First-principles data

PBEsol predicts that ScTiN2 in #166 has a V/N of 10.1 A^3/atom.

r2SCAN predicts that BeGeF4 in P21 has a V/N of 13.4 A^3/atom.

PBEsol predicts that K2TlInTe4 in #121 has a V/N of 33.5 A^3/atom.

r2SCAN+rVV10 gives ScCr2Ga in Fm-3m a V/N of 16.1 A^3/atom.

r2SCAN+rVV10 predicts that BaPb3Bi4 in P4/mmm has a V/N of 32.3 A^3/atom.

Experimentally, CoB (Pnma) has a volume of 7.86 Å³/atom (diffraction). r2SCAN gives cobalt monoboride in #62 a V/N of 7.5 A^3/atom.

r2SCAN+rVV10 gives Ac4Sb3Br in #221 a V/N of 37.0 A^3/atom.

PBEsol gives La5Pb3C in P63/mcm a V/N of 29.7 A^3/atom.

r2SCAN gives Ni3CdSnS2 in #166 a V/N of 16.0 A^3/atom.

r2SCAN predicts that Rb3CuAg2P2 in C2/m has a V/N of 27.7 A^3/atom.

r2SCAN+rVV10 predicts that Na2SrBe2H8 in R-3m has a V/N of 10.2 A^3/atom.

r2SCAN gives Ca(OH)F in #62 a V/N of 12.7 A^3/atom.